{"compound": "Ru₂ZrN", "space_group": "Cmmm", "method": "LDA", "calculated band gap [eV]": 0.00}
{"compound": "TlHfS₂Cl", "space_group": "P2₁/m", "system": "+3% uniaxial strain along [010]", "method": "PBEsol", "remark": "doubtful", "mean electronic relative permittivity": 6.938, "long-wavelength refractive index (mean over directions)": 2.634}
{"compound": "AgBaIrH₆", "space_group": "F4̄3m", "method": "PBEsol", "formation energy [eV per atom]": -0.33}
{"compound": "W", "space_group": "Pm-3n", "system": "-0.75% biaxial strain in the (001) plane", "method": "r2SCAN", "lowest optical phonon at the zone centre (negative if imaginary) [cm⁻¹]": 101.2}
{"compound": "ordered Mg₀.₅Zn₀.₅S", "space_group": "P3m1", "method": "PBEsol", "lowest optical phonon at the zone centre (negative if imaginary) [cm⁻¹]": 71.16, "mean lattice thermal conductivity at 300 K [W/(m K)]": 14.98, "lattice thermal conductivity across the c axis at 300 K [W/(m K)]": 16.18, "lattice thermal conductivity along the c axis at 300 K [W/(m K)]": 12.58, "mean lattice thermal conductivity at 300 K with a single isotope of each element [W/(m K)]": 15.58}
{"compound": "In4AlP3Sb2", "space_group": "Imm2", "system": "at 4 GPa", "method": "HSE06", "longest distance from Sb to its first shell of neighbours [Å]": 2.723, "change in volume [%]": -5.638}
{"compound": "Ca2CdZnSe4", "space_group": "Amm2", "method": "WC", "hole mass (harmonic mean over directions) [m_e]": 1.616}
{"compound": "tungsten dinitride", "space_group": "Fd3̄m", "system": "+2.4% biaxial strain in the (001) plane", "method": "PBEsol", "volume [Å³ per atom]": 26.1, "experimental value": "unstrained WN2 (R-3m): volume 13.18 Å³/atom (diffraction)"}
{"compound": "ordered Mg₀.₂₅Cd₀.₇₅At₂", "space_group": "I4̄2m", "method": "r²SCAN+D3(BJ)", "highest zone-centre vibration of the computed cell [cm⁻¹]": 265.0, "energy of mixing from MgAt2 and CdAt2 in the P42/nmc structure [meV/atom]": 0.447}
{"compound": "Mo₂RhCo", "space_group": "Pmmm", "system": "+1.2% uniaxial strain along [001]", "method": "HSE06", "density of states within about 0.2 eV of the Fermi level [states/eV per atom]": 0.397, "mean Fermi velocity [10⁵ m/s]": 6.925, "energy relative to the unstrained cell [meV/atom]": 2.834, "uniaxial stress, positive in tension [GPa]": 5.631}
{"compound": "Mg2CdZnTe4", "space_group": "Cm", "system": "-0.75% uniaxial strain along [010]", "method": "HSE06", "calculated smallest direct gap [eV]": 2.298}
{"compound": "Nb₅VIn₂", "space_group": "I4/mmm", "method": "HSE06", "density of states within about 0.2 eV of the Fermi level [states/eV per atom]": 0.411}
{"compound": "Ru₅Cu₃", "space_group": "Amm2", "method": "r²SCAN+SOC", "formation energy [eV per atom]": 0.28}
{"compound": "NiCu", "space_group": "I4₁/amd", "system": "on the lattice of AuCu", "method": "PBEsol", "calculated band gap [eV]": 0.00}
{"compound": "L12 Pt₃Pb", "space_group": "Pm3̄m", "method": "PET-MAD-S 1.6 (machine-learned potential)", "volume [Å³ per atom]": 17.3, "experimental value": "volume 16.71 Å³/atom (diffraction)"}
{"compound": "indium arsenate", "space_group": "I4₁/a", "method": "MACE-MPA-0 (machine-learned potential)", "volume [Å³ per atom]": 11.4}